DFT results

When Hg incorporated on the Zn sublattice (site 3 of 4) in rhombohedral ordered ZnS₀.₇₅Se₀.₂₅ (R3m) (site fraction 1/16) is calculated with r2SCAN+rVV10, the computed widest DOS gap near the Fermi level EF is 1.926 eV and the computed energy gap between occupied and unoccupied states is 1.926 eV.
When a neutral Hf vacancy (site 1 of 3) in Hf5CuZn4 (P4/mmm) (40-atom cell, from the pure elements) is calculated with r2SCAN+SOC (remark: doubtful: it includes the strain energy of another functional's geometry), the formation energy E_f is 2.02 eV.
We ran HSE12 on a (110) film of Sc3RuAg2 (about 9 Å thick (on the ordered crystal's own axes)) and found that its density of states within about 0.2 eV of the Fermi energy is 0.547 states/eV per atom.
In the lab, CaF2 (Fm-3m) shows a refractive index of 1.43 (typical value). When cubic calcium difluoride is calculated with r2SCAN0, the strong-absorption onset (α = 10 μm⁻¹) is 11.07 eV, the 589 nm reflectivity is 2.993 %, the n(589 nm) is 1.418, the k at 589 nm is 0.000, the n(193 nm) is 1.473 and the k at 193 nm is 0.000.
We ran r2SCAN on Na incorporated on the Zr sublattice in hexagonal ordered Hf₀.₅Zr₀.₅B₂ (P6/mmm) (site fraction 1/4) and found that its substitution energy E_sub is 4.42 eV.
We ran HSE06 on Ga incorporated on the Sn sublattice in rhombohedral Sn₃HfS₇Se (R3m) (site fraction 1/12) (remark: doubtful: it includes the strain energy of another functional's geometry) and found that its substitution energy E_sub is 1.14 eV.
We ran rVV10 on a 2D slab of monoclinic TiSbSe₄ (C2/m) (layer number N = 1) and found that its formation energy from the elements is -0.48 eV per atom.
When a (110) surface slab of Ta-W-Cu compound Ta₂WCu (ca. 9 Å thick, outermost copper exchanged for silver) is calculated with PBEsol, the density of states within about 0.2 eV of the Fermi energy is 0.859 states/eV per atom.
We ran HSE06+D3(BJ) on P substituting for Se (next to 2 Ta and 1 W) in TaWS3Se (P1) (1 in 4) and found that its density of states within about 0.4 eV of the Fermi energy is 0.294 states/eV per atom.
When neutral interstitial Ir in tetragonal La-Zr-Ir compound LaZr₂Ir₂ (I4/mmm) (relative to the pure elements, supercell of 25 atoms) is calculated with r2SCAN, the formation energy E_f is -0.29 eV.
We ran PBEsol on tetragonal indium gallium aluminum antimonide (InGa₂AlSb₄) (I4̄) and found that its computed widest DOS gap near the Fermi level EF is 0.259 eV and its computed energy gap between occupied and unoccupied states is 0.259 eV.
When orthorhombic thallium copper hafnium sulfide (TlCuHfS₃) (Cmcm) is calculated with HSE06, the mean atomic volume is 21.7 Å³/atom.
Experiment gives ZrSe2 (P-3m1) a band gap of 1.18 eV. We ran HSE06@PBE on orthorhombic zirconium(IV) selenide (ZrSe₂) (Pca2₁) and found that its computed electronic band gap is 1.53 eV.
We ran HSE12s on a 2D slab of cadmium dibromide (CdBr₂) and found that its ionization potential (IP) is 8.29 eV.
When orthorhombic rubidium titanium fluoride (Rb₂TiF₅) (Immm) is calculated with HSEsol, the largest single-site spin moment (m_max) is 0.780 Bohr magnetons.
We ran PBEsol on a neutral vacancy on the Nb sublattice in A15 AuNb₃ (supercell size: 32 atoms) (remark: doubtful: the average over energy may be far from the value at the Fermi level itself, and can even change the other way) and found that its density of states within about 0.4 eV of the Fermi energy is 1.066 states/eV per atom.
We ran PBEsol on a (110)-oriented orthorhombic Y-Zn-Ga compound YZn₄Ga₂ surface (Cmmm) (3.9 Å thick) and found that its surface formation energy is 1.26 J/m^2.
When monoclinic Sn₂TaS₃TeSe₂ (Cm) is calculated with PET-OMAD-S (machine-learned potential) (remark: doubtful: it includes the strain energy of another functional's geometry), the formation energy from the elements is -0.49 eV per atom.
We ran HSE06 on Ir incorporated on the Cu sublattice in L12 Cu₃Pd (site fraction 1/24) and found that its density of states within about 0.4 eV of the Fermi energy is 0.285 states/eV per atom.
When a (110)-oriented cubic Zr-Au-Ga compound ZrAuGa surface (F4̄3m) (8.8 Å thick) is calculated with HISS+SOC (remark: doubtful: so small a gap may close between the k-points), the computed electronic band gap is 0.05 eV.
When a neutral vacancy on the H sublattice (site 2 of 3) in triclinic LiH₃Se₂O₆ (P1) (supercell size: 72 atoms) is calculated with MGGAC, the M_tot per cell is 1.024 Bohr magnetons and the largest single-site spin moment (m_max) is 0.304 Bohr magnetons.
When tetragonal Zn₄SSePo₂ (I4̄2m) is calculated with r2SCAN, the formation energy from the elements is -0.54 eV per atom.
When a neutral Cd vacancy (site 5 of 5) in Cd5ZnSe4Te2 (Cm) (36-atom cell) is calculated with r2SCAN, the average displacement of first-nearest-neighbor atoms away from the defect site is -0.175 Å and the displacement d_max of the most displaced host atom is 0.245 Å.
When a neutral B interstitial in tetragonal Au-Ag compound Au₂Ag (I4/mmm) (supercell size: 27 atoms) is calculated with HSE06, the density of states within about 0.4 eV of the Fermi energy is 0.258 states/eV per atom.